DFT results

Measurements on NiCsI3 (P63/mmc) find a volume of 36.41 Å³/atom (100 K, diffraction). We ran r²SCAN+rVV10 on hexagonal NiCsI3 (space group #194) and found that its atomic volume is 36.6 Å3/atom.
We ran r²SCAN+rVV10 on rhombohedral Ca3GeSe4 (space group #160) and found that its atomic volume is 25.6 Å3/atom.
When cubic CdPt2Li (space group #225) is calculated with r²SCAN, the atomic volume is 15.4 Å3/atom.
We ran r²SCAN on cubic NpScRb2O6 (space group #225) and found that its atomic volume is 14.6 Å3/atom.
When orthorhombic Ti4CaBa3O12 (space group #25) is calculated with r²SCAN, the atomic volume is 12.7 Å3/atom.
We ran r²SCAN on ReRhPt (space group Pnma) and found that its atomic volume is 14.4 Å3/atom.
We ran r²SCAN+rVV10 on monoclinic ThCN (space group #12) and found that its atomic volume is 16.7 Å3/atom.
When LiSnSb2 (space group P4/mmm) is calculated with r²SCAN+rVV10, the atomic volume is 24.9 Å3/atom.
When trigonal Ga3Mg2Li (space group #164) is calculated with r²SCAN, the atomic volume is 18.3 Å3/atom.
We ran r²SCAN on rhombohedral K4Cs3I (space group #166) and found that its atomic volume is 92.5 Å3/atom.
We ran r²SCAN on monoclinic MoO2F2·H2O (space group #11) and found that its atomic volume is 13.4 Å3/atom.
In experiments on Sn8Ba13Si6As22 (I-42m), the volume is 29.01 Å³/atom (296 K, diffraction). When tetragonal Sn8Ba13Si6As22 (space group #121) is calculated with r²SCAN+rVV10, the atomic volume is 29.2 Å3/atom.